DFT results

Compound; Symmetry; System; Functional; Remark; Result; experiment
MgZnO2; No. 25; Pmm2 order; PBE; doubtful: it includes the strain energy of another functional's geometry; formation energy per atom -1.94 eV atom⁻¹; -
CdHg3Se4; No. 215; -1.5% biaxial strain in the (001) plane; LDA; -; theoretical bandgap energy 0.00 eV; -
SnGe2C3; Imm2; -; PBEsol; -; "polycrystalline longitudinal sound velocity 7.237 km s⁻¹; transverse sound velocity v_t of the polycrystalline aggregate 4.432 km s⁻¹; Debye temperature derived from elastic moduli 617.4 K"; -
AlHO2; -; ultrathin sheet; PBE; -; lowest zone-center optical phonon frequency (negative if imaginary) 127.6 cm⁻¹; -
ZnAl2P2I2; No. 5; +1% biaxial strain in the (001) plane; MACE-MPA-0 (machine-learned potential); -; "strain-induced change in total energy 0.987 meV atom⁻¹; average of the two in-plane principal stresses (tension taken as positive) 0.535 GPa"; -
InGaS2; -; ultrathin sheet; PBE+D3; doubtful; CBM depth below vacuum 4.35 eV; -
In6TeO12; No. 148; -; PBEsol; doubtful; average Te-site bond length (6 nearest neighbors) 1.958 Å; -
Mg2Zn2S3Se; No. 156; -1.6% biaxial strain in the (0001) plane; PBEsol; -; average volume per atom 21.2 Å³/atom; -
La2ScAlO6; No. 123; at 1.5 GPa; PBEsol; -; harmonic mean of the directional hole effective masses 0.747 m_e; -
Hf3Nb2Se10; No. 139; -; LDA; -; density of electronic states g(E) within roughly 0.4 eV on either side of the Fermi level 0.805 states/eV per atom; -
MoZrN2; No. 123; -; RPBE; -; formation energy per atom -0.73 eV atom⁻¹; -
Al4P2AsSb; No. 8; +3% uniaxial strain along [010]; PBE; -; theoretical smallest direct gap 0.953 eV; -
Al4Se3S; P3m1; -; PBE+D3(BJ); -; formation energy per atom -0.71 eV atom⁻¹; -
Si3Ge2C3; No. 35; +1.5% biaxial strain in the (001) plane, other dimensions held; mBJ; -; theoretical smallest direct gap 0.262 eV; -
BaHfZn2; No. 123; +2% uniaxial strain along [110], other dimensions held; SevenNet-l3i5 (machine-learned potential); doubtful: it relaxed to a cell whose proportions differ from the given one's by over 8%; lowest zone-center optical phonon frequency (negative if imaginary) 57.33 cm⁻¹; -
Li2AuGa; No. 216; at 10 GPa; WC; -; "density of electronic states g(E) within roughly 0.2 eV on either side of the Fermi level 0.272 states/eV per atom; mean Fermi velocity ⟨v_F⟩ 10.93 10⁵ m/s"; -
SnGeTe4; No. 65; -; MACE-MPA-0 (machine-learned potential); "doubtful: it relaxed to a cell whose proportions differ from the given one's by over 8%; without LO-TO splitting"; maximum zone-center phonon frequency (no LO-TO splitting) 121 cm⁻¹; -
FeSi (iron monosilicide); No. 12; -; revPBE; -; total magnetic moment per atom 0.55 μB per atom; FeSi (phase not stated): saturation moment per atom = 0.1 μB (5 K, disordered alloy, per Fe atom, magnetisation measurements)
Fe4S3Te; No. 99; +2% biaxial strain in the (001) plane; vdW-DF; doubtful; density of electronic states g(E) within roughly 0.2 eV on either side of the Fermi level 0.612 states/eV per atom; -
AuFeTe2; No. 8; +4.5% uniaxial strain along [100]; PBEsol; -; "unit-cell parameter a 7.607 Å; b-axis length 4.190 Å; unit-cell parameter c 7.253 Å; ρ 7.794 g/cm3; ⟨d_NN⟩ 2.543 Å; distance from iron to the closest atom in its first coordination shell 2.474 Å"; -
RuCoAl2; Fm-3m; -; PBEsol; -; mean Fermi velocity ⟨v_F⟩ 4.496 10⁵ m/s; -
Zr2Ga; No. 140; -; PBE; -; average volume per atom 20.5 Å³/atom; volume = 20.39 Å³/atom (diffraction)
calcite-type vanadium(III) borate; No. 167; spins alternating (0001) planes; vdW-DF-C09; -; total magnetic moment per atom 0.00 μB per atom; VBO3 (R-3c): net moment = 0.362 μB/atom (from static magnetisation)
MnCo; No. 123; -3% biaxial strain in the (110) plane; PBEsol; -; perpendicular strain ε_⊥ along the (110) normal 2.994 %; -